First-principles data

tetragonal ordered PbSnSe1.5S0.5 (space group I4/mmm, No. 139), under 1 GPa pressure | r2SCAN | average volume per atom 27.3 Å^3/atom
monoclinic FeNiBP (space group Pm, No. 6), under 2 GPa pressure | LDA | average volume per atom 9.2 Å^3/atom
hexagonal Ni2In (space group P63/mmc), at 4 GPa | MACE-MPA-0 (machine-learned potential) | average volume per atom 13.7 Å^3/atom; vs experimental value: Ni2In (P63/mmc) at ambient pressure: volume 13.56 Å³/atom (diffraction)
sinoite (Si2N2O), under uniaxial strain of -1% in the [001] direction | PBEsol | average volume per atom 11.9 Å^3/atom; vs experimental value: unstrained Si2N2O (Cmc21): volume 11.81 Å³/atom (diffraction)